Computed values

At the r2SCAN+rVV10 level, InGaS2 in P-6m2 (+4.5% biaxial strain in the (0001) plane) shows a calculated lowest direct bandgap of 0.687 eV.
When VOF (rutile, P42/mnm) is measured, the density is 4.41 g/cm³ (X-ray density, X-ray cell). According to GGA-PBEsol, vanadium(III) oxyfluoride in R-3m, #166 has an a of 3.341 Å, a lattice parameter c of 17.68 Å, a mass density of 5.010 g/cm3 and an average nearest-neighbour interatomic distance of 2.055 Å.
At the rev-vdW-DF2 level, Ru2NbVN4 in Cm, #8 (+1.2% (001) biaxial strain) shows an electronic density of states near the Fermi level (within about 0.2 eV) of 0.541 states/eV per atom.
According to GGA-PBEsol, Ba2ZrTiO6 in Fm-3m, #225 (+0.5% [001] uniaxial strain) has a ΔE vs. the undeformed cell of 0.237 meV per atom and a uniaxial stress (tension positive) of 1.335 GPa.
According to rev-vdW-DF2, NbTiSe2Te2 in P3m1, #156 has an electronic density of states near the Fermi level (within about 0.2 eV) of 0.718 states/eV per atom.
When CdF2 (Fm-3m) is measured, the electronic permittivity is 2.4 (fluorite) and the refractive index is 1.5726 (at 632.8 nm). According to r2SCAN+D4, fluorite cadmium difluoride in Fm-3m, #225 has a wavenumber of the lowest-lying optical phonon at the Brillouin zone centre (negative if imaginary) of 228.2 1/cm, an average high-frequency dielectric constant of 2.648, a polarization-averaged long-wavelength refractive index of 1.627 and a signed birefringence (nε − nω) of 0.000.
According to PBE+D3(BJ), CdZnCl4 in C2/m, #12 has an electron band mass of 0.38 m_0.
At the r²SCAN level, HfTaNb2C4 in Cmmm, #65 (at 3 GPa) shows an average volume per atom of 11.4 Å³ per atom.
At the LDA level, a two-dimensional crystal of Ta2PbS6 shows a vacuum work function of 6.12 eV.
At the PBEsol+SOC level, LaPd2 in P6/mmm, #191 (-2% (0001) biaxial strain) shows an electronic density of states near the Fermi level (within about 0.2 eV) of 0.688 states/eV per atom and a ⟨vF⟩ of 3.823 10⁵ m/s.
At the revPBE+D3(BJ) level, Cs2FCl in R-3m, #166 shows an electron band mass of 0.44 m_0.
According to GGA-PBEsol, Li4Ag2ZnGe in R3m (+0.75% uniaxial strain along [0001]) has an average volume per atom of 14.8 Å³ per atom.